Simulation summary

* GdAl3C3 in P6_3/mmc: r2SCAN reflectance at a wavelength of 450 nm 30 %, reflectance at a wavelength of 550 nm 32 %, reflectance at a wavelength of 633 nm 32 %, reflectance at a wavelength of 650 nm 32 %
* BaAu4Sn in C2/m, recoil-free γ-ray resonance absorption by tin-119: r2SCAN Sn isomer shift δ (vs. CaSnO3 or SnO2) 2.14 mm/s, ΔEQ(Sn) -0.50 mm/s, electric field gradient Vzz at Sn 5.80 ×10²¹ V/m², (Vxx − Vyy)/Vzz at the Sn site 0.51
* V2RuIr in Immm: r2SCAN V 3d partial density of states at the Fermi level per eV per V atom 0.54, Ru 4d partial density of states at the Fermi level per eV per Ru atom 0.35, Ir 5d partial density of states at the Fermi level per eV per Ir atom 0.19
* Ba4Au2O in P2_1/m: r2SCAN heat of formation -1.23 eV per atom
* FePt4 in I4/m: r2SCAN average interband contribution to Im(ε) in the 800–2500 nm range 61
* Ca3Ag3P in Cmcm: r2SCAN ⟨q_Bader⟩(Ca) 1.40 e, ⟨q_Bader⟩(Ag) -0.68 e, ⟨q_Bader⟩(P) -2.15 e
* Zr2Pt5Si3 in Cmc2_1: r2SCAN heat of formation -1.00 eV per atom
* SrLa2PtO5 in P4/mbm: r2SCAN CBM effective mass 0.90 m0
* CePdIn4 in Cmcm: r2SCAN average atomic basin volume of cerium from Bader analysis 23.8 Å³, average atomic basin volume of palladium from Bader analysis 21.9 Å³, average atomic basin volume of indium from Bader analysis 24.3 Å³
* C14H18N4 in Pc: HSE06 theoretical energy gap 3.62 eV
* Ba2IrAuN in P4/mmm: r2SCAN+rVV10 ⟨q_Bader⟩(Ba) 1.29 e, ⟨q_Bader⟩(Ir) -0.29 e, ⟨q_Bader⟩(Au) -1.01 e, ⟨q_Bader⟩(N) -1.29 e
* GdHCl2 in P6_3/mmc: r2SCAN+rVV10 magnetic moment per atom 0.00 μB per atom
* (C10H10N2)(C4O4) in P-1: r2SCAN+rVV10 cell volume per atom 9.1 Å3/atom [expt.: volume 9.91 Å³/atom (293 K, diffraction)]
* Ti3Ir2Si3 in Cmcm: r2SCAN bare conduction-electron plasma energy Ep 3.09 eV, smallest eigenvalue of the unscreened plasma frequency tensor 2.95 eV, ħω of the lowest plasmon 20.98 eV, solar absorptivity of the opaque material 47 %, visible light transmittance of a 10 nm film 21 %, width of the energy range where the principal components of Re ε differ in sign 0.00 eV
* Ti6TaZn5 in Immm: r2SCAN elastic constant C44 92.1 GPa, elastic constant C55 11.6 GPa, elastic constant C66 85.2 GPa
* ScHf2NiIr2Al3 in Amm2: r2SCAN ⟨q_Bader⟩(Sc) 1.59 e, ⟨q_Bader⟩(Hf) 1.67 e, ⟨q_Bader⟩(Ni) -3.04 e, ⟨q_Bader⟩(Ir) -2.99 e, ⟨q_Bader⟩(Al) 1.36 e
* NiSbF in Pmn21: r2SCAN elastic constant C44 42.9 GPa, elastic constant C55 31.8 GPa, elastic constant C66 17.1 GPa
* BaBeSiO4 in Cm: r2SCAN me* (11° from [001]) 0.46 m0, electron mass transverse to that direction 0.56 m0
* Ba2Re6S11 in R-3c: r2SCAN electron eff. mass (ab plane) 5.2 m0, me* along c 3.5 m0
* Ba6IrCu2 in Pnnm: r2SCAN cell volume per atom 45.8 Å3/atom
* La8Zn2Si in C2/m: r2SCAN 400–700 nm absorption cross section per volume of a sphere in water in the small-particle limit 16 μm²/μm³, 700–1350 nm absorption cross section per volume of a sphere in water in the small-particle limit 3.7 μm²/μm³
* CsTlPaBr6 in P-31c: r2SCAN+rVV10 distance between the nearest protactinium and bromine atoms 2.80 Å, distance between the nearest thallium and bromine atoms 3.32 Å, distance between the nearest cesium and bromine atoms 3.63 Å
* Sc3Pt3Zn in Cmcm: r2SCAN distance between the nearest platinum and zinc atoms 2.53 Å, distance between the nearest scandium and platinum atoms 2.62 Å
* Ba2ScPaO6 in Fm-3m: HSE06 theoretical energy gap 5.41 eV